| formula | space group | system | theory | remark | result | experiment |
|---|---|---|---|---|---|---|
| Mo1 N3 Ta1 W1 | P3m1 | sodium replacing tantalum (Na_Ta), 1 in 4 | DFT (PBEsol) | - | mean density of states in a window of roughly ±0.4 eV centred on EF 0.323 states/eV per atom | - |
| Li2 Nb1 O6 Ta1 | R3 | - | DFT (PBE) | - | atomic volume 11 Å³/atom | - |
| P1 Y1(0 0 1) surface | Fm-3m | 5.6 Å film | DFT (PBE) | - | vacuum work function 3.8 eV | - |
| Bi1 Sb3 Se1 Te5 | Cm | neutral antisite bismuth on the antimony sublattice (Bi_Sb) (site 3 of 3), 30-atom cell, from the pure elements | WC | doubtful: it includes the strain energy of another functional's geometry | defect formation enthalpy ΔHf -0.3 eV | - |
| Al1 Li1 Si2 Y1(1 0 0) surface | Imm2 | 8.1 Å film | DFT (PBE) | - | vacuum work function 3.8 eV | - |
| BaCaCu4O4 | I-4m2 | - | MACE-MPA-0+D3(BJ) (machine-learned potential) | - | enthalpy of formation -1.4 eV/atom | - |
| wurtzite ZnTe(10-10) surface | P63mc | 11.1 Å film | HSE06@PBE | - | calculated minimum vertical band gap 2.561 eV | ZnTe (P63mc): band gap = 2.3 eV (nanostructure, micro-photoluminescence of single nanowires at room temperature) |
| C1 In1 Nb1 Ti1 | P-6m2 | - | DFT (PBE) | - | unit-cell parameter a 3.143 angstrom; cell parameter along the c axis 14.48 angstrom; density ρ 7.173 g/cm³; average nearest-neighbour interatomic distance 2.373 angstrom; minimum atomic pair distance r_min 2.119 angstrom | - |
| Hf1 Pd2 | - | (110)-oriented slab, about 10 Å thick, with Au for the outermost Pd | DFT (PBE) | - | mean density of states in a window of roughly ±0.2 eV centred on EF 0.481 states/eV per atom | - |
| Cd1 Ge2 Hg1 Sr4 | R-3m | neutral strontium vacancy (V_Sr) (next to 1 Cd, 4 Ge and 3 Hg), 32-atom cell, from the pure elements | DFT (PBEsol) | - | defect formation enthalpy ΔHf 1.3 eV | - |
| GeSi5N8 | Pm | - | HSE06@PBE | - | calculated width of the largest electronic gap close to EF 5.502 eV; calculated energy of the lowest unoccupied state relative to the highest occupied state 5.502 eV | - |
| O1 Si1 Zr1 | P4/nmm | neutral oxygen vacancy (V_O), 24-atom cell, from the pure elements | MACE-MPA-0 (machine-learned potential) | - | defect formation enthalpy ΔHf 5.6 eV | - |
| Ba2SrTiMoO8 | R3m | - | DFT (PBEsol) | - | atomic volume 16 Å³/atom | - |
| Al2 B1 In1 Sb4 | Pmm2 | neutral boron vacancy (V_B), 32-atom cell, from the pure elements | DFT (PBEsol) | - | defect formation enthalpy ΔHf -0.3 eV | - |
| As2 Co1 Eu1 Mn1(1 0 0) surface | I-4m2 | 5.9 Å film | DFT (PBEsol) | - | average nearest-neighbour interatomic distance 2.436 angstrom; slab thickness d between the centres of the outermost atoms 4.524 angstrom; minimum atomic pair distance r_min 2.217 angstrom | - |
| Br2 Cs1 I2 K2 Rb1 | I-4m2 | neutral potassium vacancy (V_K) (next to 4 Br and 2 I), 32-atom cell | DFT (PBE) | - | mean radial shift ⟨Δr⟩ of the defect's first neighbours (negative if inward) 0.230 angstrom; maximum atomic displacement in the host lattice 0.358 angstrom | - |
| Hf2 N1 P1(11-20) surface | R-3m | 3.4 Å film | DFT (PBE) | - | vacuum work function 3.6 eV | - |
| Ge5 N8 Sn1 | R-3m | carbon replacing nitrogen (C_N) (next to 4 Ge), 1 in 16 | DFT (LDA) | doubtful | total spin moment per cell 0.375 Bohr magnetons; maximum site-projected spin moment 0.070 Bohr magnetons | - |
| Al5 Ga1 N6 | P3m1 | oxygen replacing nitrogen (O_N) (site 5 of 6), 1 in 24 | DFT (PBE) | - | unit-cell parameter a 3.150 angstrom; cell parameter along the c axis 15.24 angstrom; ⟨d⟩ from the doped site to its 4 NNs 1.965 angstrom; relative variation of the volume per atom 0.864 % | - |
| O3 Sc2 | P-3m1 | - | DFT (r2SCAN) | - | unit-cell parameter a 3.376 angstrom; cell parameter along the c axis 5.613 angstrom; density ρ 4.133 g/cm³; average nearest-neighbour interatomic distance 2.107 angstrom; minimum atomic pair distance r_min 2.034 angstrom | O3 Sc2 (body-centred cubic, Ia-3): density = 3.864 g/cm³ |
| CoNi3B2 | Fmm2 | - | MACE-MPA-0 (machine-learned potential) | - | atomic volume 9 Å³/atom | - |
| As2 Ni2 Sr1 | Fmmm | - | revTPSS | - | mean density of states in a window of roughly ±0.4 eV centred on EF 0.641 states/eV per atom | - |
| SnGeTeSe3 | - | sheet | DFT (PBE) | doubtful | vacuum work function 5.6 eV | - |
| Mo2 Se1 Te3 | P3m1 | bismuth replacing tellurium (Bi_Te) (site 6 of 6), 1 in 18 | rVV10 | - | substitutional energy 1.3 eV | - |